Computed values

Calculations on a (110) slab of TaCu2Al in P4mm (film thickness 4.0 Å) with GGA-PBEsol yield a density of electronic states g(E) within roughly 0.2 eV on either side of the Fermi level of 0.738 states/eV per atom.
Calculations on LiO in P-6m2 with r2SCAN+D4 yield a mean atomic volume of 8.1 Å³/atom. In experiments on LiO (P63/mmc), the volume is 8.37 Å³/atom (diffraction).